Calculated properties

* Sc2Hf2ZrN5 in I4/mmm, slab: large: DFT (r2SCAN) E_ads(H) from r2SCAN -0.39 eV
* Zn9Se8Cl2 in P4_2/nmc: r²SCAN+rVV10 net magnetization 0.00 μB per atom
* alpha-gallium sesquioxide: DFT (r2SCAN) shear modulus μ 104 GPa, Young's modulus (Y) 271 GPa [observed: Ga2O3 (R-3c): Young's modulus = 283.4 GPa (film, (0001) face, nanoindentation); Ga2O3 (β, C2/m): shear modulus = 88 GPa (single crystal)]
* Ce7Y2Pt2Pa2O24 in Cm: DFT (r2SCAN) mean atomic volume 13.2 Å³ per atom
* CsCl-type MgPd: DFT (r2SCAN) D_calc 6.93 g/cm3, decomposition energy ΔE_d (compound minus competing phases) -78 meV atom⁻¹, cohesive energy E_c 3.63 eV per atom, DOS at the Fermi level 0.40 per eV per atom
* TiCu6Ga6 in Immm: DFT (r2SCAN) E_f -0.20 eV per atom
* Mn3Ru6Sn2Sb in P-3m1: DFT (r2SCAN) E_f -0.24 eV per atom
* RbPt3In5Ga in P3m1: r²SCAN+rVV10 net magnetization 0.00 μB per atom
* PdHf2S4 in C2/m: DFT (r2SCAN) net magnetization 0.00 μB per atom
* NaHf2B5 in R-3m: DFT (r2SCAN) shear modulus μ 61 GPa, Young's modulus (Y) 155 GPa
* Ti2ZnSb3 in P-4m2, (001) surface: DFT (r2SCAN) (remark: on (001), next to Sb and Ti) H2 dissociation barrier starting from the gas-phase molecule at the r2SCAN level 1.03 eV, E_TS for H2 dissociation in r2SCAN 1.03 eV, energy of dissociatively adsorbed H2 with adjacent fragments, using the r²SCAN functional 0.44 eV
* Zn4Ga7O4N7HF in Pmn2_1: HSE06+D3 calculated minimum direct energy gap 2.48 eV, calculated E_g (with SOC) 2.48 eV, D_calc 5.84 g/cm3, decomposition energy ΔE_d (compound minus competing phases) 27 meV atom⁻¹